1. Ba3P3O10Cl in Pca2_1: vdW-DF-cx calculated direct band gap 5.47 eV
2. α-aluminum hydride: r2SCAN+rVV10 calculated direct band gap 3.22 eV [experiment: optical gap 3.72 eV (powder, UV-vis diffuse reflectance absorption edge)]
3. manganese bismuth telluride in R-3m: r2SCAN+D4 average volume per atom 32.2 A^3/atom [experiment: volume 31.69 Å³/atom (diffraction)]
4. triclinic ruthenium tetraphosphide: BEEF-vdW E_f -0.43 eV/atom